Calculated properties

Compound & Symmetry & Case & measured & Theory & Remark & Result \\
\hline
Au$_4$HfS$_4$ & I$\bar{4}$2m, #121 & - & - & GGA-PBEsol & - & cell volume per atom 22.0 Å³/atom \\
Ta & Im$\bar{3}$m, #229 & - & volume = 18.01 Å³/atom (diffraction) & LDA & - & cell volume per atom 17.3 Å³/atom \\
Ta$_4$Co$_6$RhCu & Cm, #8 & - & - & GGA-PBEsol & - & cell volume per atom 12.7 Å³/atom \\
bulk Janus 3R-MoSSe & - & ε$_{biax}$ = -2% in the (0001) plane & MoSSe (Janus 2H-type monolayer, P3m1): highest zone-centre phonon = 441 cm⁻¹ (monolayer, 298 K, Raman) & optB88-vdW & without LO-TO splitting & ω$_{max}$(Γ) 428 cm⁻¹ \\
CdZn2O3 & P3m1 & - & - & LDA & - & bulk modulus K 140 GPa \\
GeSi$_2$N$_4$ & Cc, #9 & ε$_{biax}$ = -0.5% in the (010) plane & - & GGA-PBE & - & E$_{strain}$ 0.941 meV/atom; mean in-plane stress σ$_∥$ (positive = tensile) -2.403 GPa \\
ordered Cd$_{0.5}$Zn$_{0.5}$Se$_{0.5}$Te$_{0.5}$ & P3m1, #156 & ε$_{biax}$ = -1% in the (0001) plane & - & GGA-PBE & - & E$_{strain}$ 1.427 meV/atom; mean in-plane stress σ$_∥$ (positive = tensile) -0.789 GPa \\
PdTe2 & - & sheet, +2% biaxial strain in its plane & - & GGA-PBEsol & - & E$_{vac}$ − E$_{VBM}$ 5.23 eV \\
FeCl$_3$ & Pm$\bar{3}$m, #221 & at 8 GPa & - & SCAN & - & net spin moment 0.00 μB per atom \\
Ge$_2$InGaTe$_5$ & P3m1, #156 & - & - & rev-vdW-DF2 & - & ΔH$_f$ -0.15 eV atom⁻¹ \\
Pb$_2$ZrNbO$_6$ & I4mm, #107 & - & - & PW91 & - & D(E) averaged from about 0.2 eV below to about 0.2 eV above E$_F$ 0.374 states/eV per atom \\
GdCdO$_2$Br & P2$_1$/m, #11 & - & - & PBE+U & - & maximum spin magnetic moment on a single atom 6.840 μ_B \\
W4S7Se & P3m1 & +2.4% uniaxial strain along [1-100], other dimensions held & - & PBE+D3(BJ) & - & E$_{strain}$ 7.078 meV/atom; σ (uniaxial, tension positive) 5.466 GPa \\
ordered In$_{0.5}$Ga$_{0.5}$P$_{0.5}$Sb$_{0.5}$ & P3m1, #156 & at 1.5 GPa & - & PET-MAD-S 1.6 (machine-learned potential) & - & cell volume per atom 26.5 Å³/atom \\
SrGaAl$_2$Si & P$\bar{3}$m1, #164 & -2% uniaxial strain parallel to [1$\bar{1}$00] & - & r²SCAN & - & lattice constant a 4.116 Å; c 15.49 Å; density 3.445 g/cm^3; average nearest-neighbor distance 2.675 Å; shortest center-to-vertex distance in the Al coordination polyhedron 2.525 Å; d$_{max}$ from Al to its first coordination shell 2.947 Å \\
Pb$_3$Ti$_2$SnO$_9$ & Cm, #8 & - & - & SCAN & - & calculated direct band gap 3.038 eV \\
ordered Cs$_{0.5}$Rb$_{0.5}$CdF$_3$ & Fm$\bar{3}$m, #225 & under uniaxial strain of +2% in the [111] direction, other dimensions fixed & - & GGA-PBE & doubtful & directional harmonic mean hole mass ⟨1/m$_h$*⟩⁻¹ 1.039 m_0 \\
LiAg7O4 & R-3m & - & - & r²SCAN & - & ΔH$_f$ -0.39 eV atom⁻¹ \\
ordered Ta$_{0.5}$Nb$_{0.5}$Si$_{0.75}$Ge$_{0.25}$ & Pm, #6 & ε$_{biax}$ = -0.75% in the (001) plane & - & GGA-PBEsol & - & D(E) averaged from about 0.2 eV below to about 0.2 eV above E$_F$ 0.381 states/eV per atom; E$_{strain}$ 1.143 meV/atom; mean in-plane stress σ$_∥$ (positive = tensile) -1.349 GPa \\
Zr$_2$NbN$_3$ & P$\bar{3}$m1, #164 & - & - & PET-OMat-S (machine-learned potential) & - & ΔH$_f$ -1.53 eV atom⁻¹ \\
MnFe$_2$Pt$_4$Ni$_5$ & P4mm, #99 & -1.5% uniaxial strain parallel to [001] & - & PET-OMat-S (machine-learned potential) & - & E$_{strain}$ 1.327 meV/atom; σ (uniaxial, tension positive) -2.135 GPa \\
Ag$_2$PtH$_4$ & I4/mmm, #139 & - & - & GGA-PBEsol & - & ΔH$_f$ 0.09 eV atom⁻¹ \\
GaS & P$\bar{6}$m2, #187 & - & GaS (P63/mmc): formation enthalpy = -50 kcal/mol (298 K) & SevenNet-0+D3(BJ) (machine-learned potential) & - & ΔH$_f$ -0.73 eV atom⁻¹ \\
SiGe & I-4m2 & - & - & GGA-PBEsol & - & density 5.041 g/cm^3; average nearest-neighbor distance 2.570 Å; lattice constant a 4.959 Å; c 2.698 Å; ⟨d⟩ from the Si site to its 6 NNs 2.612 Å \\